- ordered ZnSn0.5Si0.5As2 in No. 82: HSE theoretical direct band gap 1.44 eV, theoretical energy gap including spin-orbit interaction 1.33 eV
- chalcopyrite AgAlTe2: HSE theoretical direct band gap 2.12 eV, theoretical energy gap including spin-orbit interaction 1.92 eV; vs experiment: band gap = 2.2 eV (chalcopyrite), band gap = 2.3 eV
- Sb2SiO5 in No. 36: HSEsol theoretical direct band gap 4.96 eV, theoretical energy gap including spin-orbit interaction 4.60 eV, density ρ 3.26 g cm⁻³, decomposition energy ΔEd (compound minus competing phases) 62 meV per atom
- CsCuZrSe2S in No. 63: HSE theoretical direct band gap 1.22 eV, theoretical energy gap including spin-orbit interaction 1.19 eV
- Bi5CuMo4O20 in No. 15: HSE theoretical direct band gap 3.19 eV
- Rb3Mg3CH3Br8 in No. 40: HSE theoretical direct band gap 4.94 eV, theoretical energy gap including spin-orbit interaction 4.91 eV
- Mg2GaSbO6 in R3: HSE theoretical direct band gap 5.34 eV, density ρ 5.31 g cm⁻³, decomposition energy ΔEd (compound minus competing phases) -1 meV per atom
- LiCuMgSiS4 in No. 7: r2SCANh theoretical direct band gap 3.67 eV, density ρ 2.68 g cm⁻³, decomposition energy ΔEd (compound minus competing phases) 0 meV per atom
- LaYO3 in No. 148: HSE theoretical direct band gap 5.88 eV
- Sr2Cd2As3 in No. 12: r2SCAN+rVV10 theoretical direct band gap 0.54 eV
- Sc2Ni2SnTe in No. 122: HSE theoretical direct band gap 0.39 eV
- CsAsSeS5 in No. 31: r2SCAN+rVV10 theoretical direct band gap 2.17 eV
- TeO3 in No. 11: HSE theoretical direct band gap 2.89 eV, theoretical energy gap including spin-orbit interaction 2.87 eV; vs experiment: TeO3 (R-3c): optical gap = 3.1 eV (at an unstated temperature, by diffuse reflectance)
- ordered Hf0.25Ti0.75O2 in No. 8: HSE theoretical direct band gap 4.63 eV
- CaMgBe4N4 in No. 164: r²SCAN theoretical direct band gap 3.22 eV
- Al3AsS3 in No. 156: HSE theoretical direct band gap 2.23 eV